Computed values

## orthorhombic hafnium pentatelluride in Cmcm, no. 63
r2SCAN+rVV10 results
atomic volume: 33.6 A^3/atom
experimental value: volume 32.95 Å³/atom (diffraction)

## orthorhombic PtPd3 in Cmmm, no. 65
r2SCAN results
atomic volume: 15.0 A^3/atom